## MnB$_4$ (space group Immm), under biaxial strain of -2.4% in the (100) plane
PET-OMat-S (machine-learned potential) results
average volume per atom: 7.0 Å³/atom
experiment: unstrained MnB4 (C2/m): volume = 7.33 Å³/atom (diffraction)

## Sr$_2$CdSb$_2$ (space group Cmc2$_1$)
r2SCAN meta-GGA results
average volume per atom: 34.1 Å³/atom

## Pd$_4$Cd$_3$Al (space group I4/mmm)
HSE06 hybrid DFT results
average volume per atom: 16.4 Å³/atom

## NbSe$_2$ (space group P6$_3$mc), ε_[11-20] = -1%, uniaxial
r2SCAN+D3(BJ) results
average volume per atom: 21.7 Å³/atom
experiment: unstrained NbSe2 (P-6m2): volume = 21.56 Å³/atom (diffraction)